Simulation summary

When SrPb₂O₂I₂ (space group No. 12) (+3% equibiaxial strain in (001), other strain components zero) is calculated with rVV10, the lowest optical phonon at the zone centre (negative if imaginary) is 33.33 cm⁻¹.

We ran r²SCAN on rock-salt GaN (space group No. 225) and found that its volume is 9.4 Å³ per atom. Measurements on GaN (P63mc) find a volume of 11.52 Å³/atom (diffraction).

We ran vdW-DF-C09 on TaIrTiAl (space group F-43m) (remark: not the ground state) and found that its density of states within about 0.2 eV of the Fermi level is 1.012 states/eV per atom, its mean Fermi velocity is 2.420 10⁵ m/s, its spin polarisation near the Fermi level is -1.92 % and its largest spin moment on one atom is 1.202 μB.

We ran vdW-DF2 on La₂RhCuC (space group No. 123) and found that its lowest optical phonon at the zone centre (negative if imaginary) is 54.75 cm⁻¹.

When eta-AuSn4 (space group Ccce) is calculated with MS0, the density of states within about 0.2 eV of the Fermi level is 0.420 states/eV per atom.

We ran vdW-DF2 on trigonal Se (space group No. 152) (-2.25% equibiaxial strain in (101̄0), other strain components zero) and found that its computed band gap is 0.85 eV. Measurements on unstrained Se (grey (trigonal), P3121) find a band gap of 1.8 eV.

When Sc4GaN5 (space group Immm) is calculated with OFR2, the hole mass (harmonic mean over directions) is 0.412 m_e.

We ran DD-PBE0 on InGa₂P₂Sb (space group No. 44) (uniaxially strained by -1.5% along [010]) and found that its computed band gap is 0.59 eV.

When AgSn₂ (space group No. 166) is calculated with MS2 (remark: doubtful: it includes the strain energy of another functional's geometry), the formation energy is 0.00 eV per atom.

We ran rev-vdW-DF2 on SnHfSiGeO₇ (space group No. 1) and found that its volume is 13.4 Å³ per atom.

When WReS₃Se (space group No. 156) is calculated with r2SCAN+D3(BJ), the formation energy is -0.63 eV per atom.

When HSbS₂ (space group No. 12) is calculated with rVV10, the computed band gap is 1.20 eV.